Computed values

magnesium nickel phosphide (MgNi2P2) in I4/mmm, no. 139 was studied in DFT-HSE06 (remark: doubtful: it includes the strain energy of another functional's geometry), where its formation energy equals -0.61 eV per atom.
Within DFT-HSE06, In4PAsSb2 in Pmm2, no. 25 (+1% (001) biaxial strain, out-of-plane dimension fixed) is found to have a calculated band gap of 0.26 eV.
intermetallic HfRhPdSn in F-43m, no. 216 was studied in SevenNet-0 (machine-learned potential), where its volume equals 17.6 Å³ per atom.
Experiment gives YAg (Pm-3m) a volume of 23.52 Å³/atom (diffraction). Within DFT-PBEsol, intermetallic YAg in Pm-3m, no. 221 is found to have a volume of 23.0 Å³ per atom.
intermetallic TiIrCo2 in P4/mmm, no. 123 (in the unit cell of TiIrPt2) was studied in r2SCAN+SOC (remark: doubtful), where its magnetic moment equals 0.73 μB per atom.
O in Cmcm, no. 63 (6 GPa) was studied in r2SCAN+D3(BJ), where its calculated band gap equals 1.03 eV.
Within BEEF-vdW, Ag3PS4 in I-42m, no. 121 (remark: without LO-TO splitting) is found to have a highest zone-center phonon of 464 cm⁻¹.
Ca4AsS2Cl in I4/mmm, no. 139 was studied in WC, where its calculated band gap equals 1.23 eV.
SnGeSe3 in P2_1/c, no. 14 was studied in rVV10, where its formation energy equals -0.32 eV per atom.
Within DFT-r2SCAN, magnesium gold arsenide (Mg2AuAs) in Fm-3m, no. 225 is found to have a lowest optical phonon at the zone centre (negative if imaginary) of 46.91 cm⁻¹.
intermetallic ZrNbMo4 in P-3m1, no. 164 (in the unit cell of WNbMo4) was studied in DFT-HSE06, where its lowest optical phonon at the zone centre (negative if imaginary) equals 177.1 cm⁻¹.
cobalt zirconium germanide (Co2ZrGe2) in I4/mmm, no. 139 (biaxially strained by -0.8% in the (110) plane) was studied in PET-OMat-S (machine-learned potential) (remark: without LO-TO splitting), where its highest zone-center phonon equals 332 cm⁻¹.
In the lab, Al2O3 (α (corundum), R-3c) shows a band gap of 9.0 eV (approximate value). Within r2SCANh, θ-Al2O3 in C2/m is found to have a calculated smallest direct gap of 6.774 eV.
Within DFT-r2SCAN, BaSr3Co2Pd2N2 in Fmmm, no. 69 (biaxially strained by +0.5% in the (010) plane) is found to have a lowest optical phonon at the zone centre (negative if imaginary) of -32.72 cm⁻¹.
chalcopyrite MgSiP2 in I-42d, no. 122 (strained +1.5% in shear between [100] and [001]) was studied in DFT-PBEsol, where its energy relative to the unstrained cell equals 0.722 meV/atom and its shear stress equals 0.745 GPa.
Within DFT-r2SCAN, Na4Ag2Br5Cl in Cmmm, no. 65 is found to have a mean distance from Br to its 6 nearest neighbours of 2.931 Å.
CaZn4Se5 in I-4m2 was studied in DFT-HSE06, where its formation energy equals -1.05 eV per atom.
When MgSiN2 (wurtzite-type superstructure, orthorhombic, Pna21) at ambient pressure is measured, the band gap is 5.6 eV (powder, X-ray absorption and emission spectroscopy). chalcopyrite MgSiN2 (5 GPa) was studied in mBJ, where its calculated band gap equals 5.20 eV.
Within DFT-r2SCAN, BaScCuTe3 in P21/m is found to have an electron effective mass of 0.55 electron masses.
scandium aluminum nitride (ScAl3N4) in Amm2, no. 38 (biaxially strained by +2% in the (010) plane) was studied in GW (G0W0 from HSE06), where its calculated band gap equals 4.47 eV.
MgPbCdZnTe4 in P2/m, no. 10 (in the unit cell of MgPbCdSnTe4) was studied in B3PW91, where its calculated band gap equals 0.88 eV.
K2Ti2F4Br3Cl in I4mm, no. 107 was studied in DFT-r2SCAN, where its spin polarisation near the Fermi level equals 99.64 %, its largest spin moment on one atom equals 0.793 μB and its energy of mixing from KTiF2Cl2 and KTiF2Br2 in the P4/mmm structure equals 2.068 meV/atom.
Within PET-OMat-S (machine-learned potential), Zn3SSe2 in P3m1, no. 156 is found to have a volume of 22.5 Å³ per atom.
intermetallic PtZn2In in I-4m2, no. 119 was studied in AM05, where its formation energy equals -0.28 eV per atom.